With r2SCAN meta-GGA, we obtain for YCuOSe (P4/nmm) (at 2.5 GPa) a lattice constant a of 3.847 Å, a lattice constant c of 8.619 Å, a density of 6.443 g/cm³, a mean distance to the nearest neighbour of 2.355 Å, a shortest distance from O to its first shell of neighbours of 2.225 Å and a longest distance from O to its first shell of neighbours of 2.225 Å. Measurements on YCuOSe (P4/nmm) at ambient pressure find a = 3.881, c = 8.743 Å.
Calculations on In₂Pt₂CdMg (P4̄m2, no. 115) with r2SCAN meta-GGA (remark: doubtful: the k-mesh, or the interpolation on it, may be too coarse) yield a lattice constant a of 4.504 Å and a lattice constant c of 6.324 Å.